formula & symmetry & system & functional & volume [Å³/atom] & experiment \\
\hline
double perovskite LiLa2RuO6 & - & - & DFT-PBEsol & 12.0 & volume 12.20 Å³/atom (diffraction) \\
ordered AlSb0.5P0.5 & I-42d & - & DFT-r2SCAN & 25.8 & - \\
In3Se2S & P3m1 & at 1.5 GPa & rev-vdW-DF2 & 27.4 & - \\
BaBiSe2F & P4/nmm & +1% uniaxial strain along [110] & DFT-r2SCAN & 27.4 & - \\
Ti3Sn & Pm-3m & -1.2% biaxial strain in the (110) plane & r2SCAN+SOC & 17.6 & - \\
PtFe2Ni5 & Cmmm & - & PET-OMat-S (machine-learned potential) & 11.7 & - \\
V3W3RhGa & R3 & - & PET-OMat-S (machine-learned potential) & 14.6 & - \\
Mg2Cd3ZnO6 & P2/m & -1.5% uniaxial strain along [010] & DFT-PBEsol & 11.8 & - \\
CuAlTe2 & I-42d & - & PET-OMAD-S (machine-learned potential) & 27.0 & - \\
Zn2Hg2SeTe3 & Cm & - & MACE-MPA-0 (machine-learned potential) & 31.8 & - \\
In6PBi2Sb3 & Cm & - & DFT-r2SCAN & 34.6 & - \\
Sr2Pt4AgSb3 & P-4m2 & -3% uniaxial strain along [001] & DFT-r2SCAN & 22.7 & - \\
Au12Pb3Sb & Fmm2 & - & SevenNet-l3i5 (machine-learned potential) & 21.9 & - \\
ScOF & Pmmn & - & r2SCAN+D3(BJ) & 11.5 & ScOF (P21/c): volume 11.46 Å³/atom (diffraction) \\
CaCoNi2Ga4 & R-3m & -0.75% biaxial strain in the (10-10) plane & DFT-PBEsol & 15.2 & - \\
Mg2Au2Ga & Fdd2 & - & PET-MAD-S 1.6 (machine-learned potential) & 18.6 & - \\
Ba2Sr4N3H3 & C2/m & +0.5% biaxial strain in the (010) plane & DFT-PBEsol & 20.0 & - \\
WCl6 & R-3 & at 1.5 GPa & rev-vdW-DF2 & 23.0 & WCl6 (R-3) at ambient pressure: volume 25.50 Å³/atom (diffraction) \\
RbPrSe2 & R-3m & at 1.5 GPa & DFT-PBEsol & 30.4 & RbPrSe2 (R-3m) at ambient pressure: volume 32.34 Å³/atom (153 K, diffraction) \\
K2Sn2O5 & C2/m & - & MACE-MPA-0 (machine-learned potential) & 19.0 & - \\
Pd3Cd & Pm-3m & - & DFT-PBEsol & 15.5 & - \\
Ir2PdSi2 & P4/mbm & - & PET-OMat-S (machine-learned potential) & 14.0 & - \\
ZrTaGaC & P-3m1 & - & DFT-PBEsol & 15.2 & - \\
Ca4Ti3O10 & I4/mmm & at 5 GPa & DFT-PBEsol & 11.4 & - \\
ordered PbSe0.8Te0.2 & I4/m & - & r2SCAN+rVV10 & 29.9 & - \\
Mo4Ru6CoNi & Cm & +1.5% uniaxial strain along [001] & PET-OMAD-S (machine-learned potential) & 13.6 & - \\
Zn9Te2SeC9 & P-62m & - & DFT-PBEsol & 13.4 & - \\
Ni3Te2 & Cmcm & - & DFT-r2SCAN & 16.3 & Ni3Te2 (P21/m): volume 17.41 Å³/atom (diffraction) \\
NbW3S2Se6 & P-6m2 & - & GFN1-xTB (tight binding) & 18.1 & - \\
Na2MgH4 & I4/mmm & - & DFT-r2SCAN & 12.2 & - \\
Ni3Au2Ga2 & R-3m & - & PET-OMat-S (machine-learned potential) & 14.3 & - \\
ordered In0.25Ga0.75S & R3m & at 2 GPa & r2SCAN+D3(BJ) & 21.5 & - \\